{"compound": "Mg4Ti4B6O5", "space_group": "P-3m1", "method": "GGA-PBE", "E_form [eV/atom]": -1.9}
{"compound": "Ni4TmB4", "space_group": "P4_2/nmc, #137", "method": "GGA-PBE", "volumetric mass density [g cm⁻³]": 8.37, "DOS at E_F [per eV per atom]": 0.67}
{"compound": "Mn5Sr2Sb4F2", "space_group": "P-4m2, #115", "method": "r²SCAN", "E_form [eV/atom]": -1.3}
{"compound": "AlTi6GeH2", "space_group": "Fm-3m, #225", "method": "GGA-PBEsol", "average volume per atom [Å^3/atom]": 13}
{"compound": "PtYGe", "space_group": "P-62m, #189", "method": "r²SCAN", "E_form [eV/atom]": -1.1}
{"compound": "MgP2O6", "space_group": "C2/c, #15", "method": "PBE0", "E_form [eV/atom]": -2.5}
{"compound": "Hf2EuSrO6", "space_group": "Cmmm, #65", "method": "r²SCAN", "E_form [eV/atom]": -3.6}
{"compound": "InBa2SbSe5", "space_group": "Cmc2_1, #36", "method": "GGA-PBE", "E_form [eV/atom]": -1.2}
{"compound": "Fr3NiO2(O2)2", "space_group": "P-1", "method": "r²SCAN+U", "volumetric mass density [g cm⁻³]": 5.53, "signed distance to the hull of all other phases (positive above) [meV/atom]": 15}
{"compound": "SrAl2Te4", "space_group": "P4/nbm", "method": "GGA-PBE", "E_form [eV/atom]": -0.9}
{"compound": "AlGaPd2Sr", "space_group": "I4mm, #107", "method": "r²SCAN", "average volume per atom [Å^3/atom]": 20}
{"compound": "LiF", "space_group": "P-6m2, #187", "method": "HSE", "average volume per atom [Å^3/atom]": 8, "expt.": "LiF (Fm-3m): volume 8.17 Å³/atom (diffraction)"}
{"compound": "TlRb5O4", "space_group": "P2_12_12, #18", "method": "r²SCAN", "net magnetization [μB per atom]": 0.0}
{"compound": "CoCuBi4O8", "space_group": "P-4, #81", "method": "r²SCAN", "E_form [eV/atom]": -1.1}
{"compound": "EuAuIn", "space_group": "Pnma", "method": "GGA-PBE", "maximum atomic magnetic moment μ_max [Bohr magnetons]": 6.78, "saturation magnetization [T]": 1.07, "spin polarization ratio at the Fermi energy (absolute value) [%]": 39, "energy gain of the FM state over the most stable alternative spin configuration [meV per magnetic atom]": 2}
{"compound": "Be4MgO5", "space_group": "Cmc2_1, #36", "method": "r²SCAN", "average volume per atom [Å^3/atom]": 8}